DFT results

Crystal  Space group  Functional  Remark  Highest zone-center phonon [cm-1]  measured
AuAg4  I4/mmm  EAM (force field)  without LO-TO splitting  163  -
Ba6CaMg  I4/mmm  MACE-MPA-0 (machine-learned potential)  without LO-TO splitting  128  -
Pt7Ni2  P-31m  EAM (force field)  without LO-TO splitting  214  -
tetragonal Au4Cu3  I4/mmm  PET-OMat-S (machine-learned potential)  without LO-TO splitting  202  -
ScTiO  P4/nmm  SevenNet-l3i5 (machine-learned potential)  doubtful: it relaxed to a cell whose proportions differ from the given one's by over 8%; without LO-TO splitting  444  -
hexagonal TiV2  P6_3/mmc  DFT-PBEsol  without LO-TO splitting  327  -
Ta5Pd  Cmmm  PET-MAD-S 1.6 (machine-learned potential)  without LO-TO splitting  169  -
orthorhombic CaNiGa4  Pmma  PET-OMat-S (machine-learned potential)  without LO-TO splitting  297  -
orthorhombic MgHf2In3  Cmmm  DFT-PBEsol  without LO-TO splitting  243  -
tetragonal BaZn2AsSb  P4/nmm  PET-OMAD-S (machine-learned potential)  without LO-TO splitting  171  -
tetragonal MgYPt2  P4/mmm  PET-MAD-S 1.6 (machine-learned potential)  doubtful: it relaxed to a cell whose proportions differ from the given one's by over 8%; without LO-TO splitting  291  -
orthorhombic NbW4Mo  Amm2  PET-MAD-S 1.6 (machine-learned potential)  without LO-TO splitting  226  -
AuSbTe  C2/c  DFT-PBEsol  doubtful: it relaxed to a cell whose proportions differ from the given one's by over 8%; without LO-TO splitting  162  highest zone-centre phonon = 159 cm⁻¹ (micro-Raman)
Ti3VC2Sb2  P3m1  PET-OMAD-S (machine-learned potential)  without LO-TO splitting  606  -
orthorhombic Rh3Co7  Amm2  DFT-r2SCAN  without LO-TO splitting  263  -
tetragonal HfPd5Cu2  I4/mmm  PET-OMat-S (machine-learned potential)  without LO-TO splitting  211  -
orthorhombic GaAlNAs  Pmn2_1  DFT-PBEsol  without LO-TO splitting  607  -
orthorhombic ZrInSn  Cmcm  MACE-MPA-0 (machine-learned potential)  without LO-TO splitting  199  -
monoclinic Tl3In2I5  C2/m  PET-OMat-S (machine-learned potential)  without LO-TO splitting  68  -
tetragonal Nb2CrRuN2  P4mm  MACE-MPA-0 (machine-learned potential)  without LO-TO splitting  518  -
monoclinic FeNb2S6  C2/m  rVV10  without LO-TO splitting  392  -
Ti3Ir2Pd  P4/mmm  DFT-PBEsol  without LO-TO splitting  299  -
NbPt4Pd2  C2/m  PET-OMAD-S (machine-learned potential)  without LO-TO splitting  197  -
V5CoPt4  P4/mmm  DFT-PBEsol  without LO-TO splitting  313  -
hexagonal ScV2B6  P6/mmm  SevenNet-l3i5 (machine-learned potential)  without LO-TO splitting  936  -
monoclinic RbSnCl3  P2_1/m  DFT-PBEsol  without LO-TO splitting  272  -
V4Ru4Ni5  I4/m  DFT-PBEsol  without LO-TO splitting  283  -
orthorhombic Ba2HgAsBi  Cmc2_1  DFT-PBEsol  without LO-TO splitting  151  -
orthorhombic GaB2P3  Imm2  SevenNet-l3i5 (machine-learned potential)  without LO-TO splitting  732  -
Hf2ZnC  P63/mmc  PET-MAD-S 1.6 (machine-learned potential)  without LO-TO splitting  584  -
tetragonal Ti2NbCN2  I4/mmm  PET-MAD-S 1.6 (machine-learned potential)  without LO-TO splitting  589  -
rhombohedral SrNiCu2  R-3m  MACE-MPA-0 (machine-learned potential)  without LO-TO splitting  216  -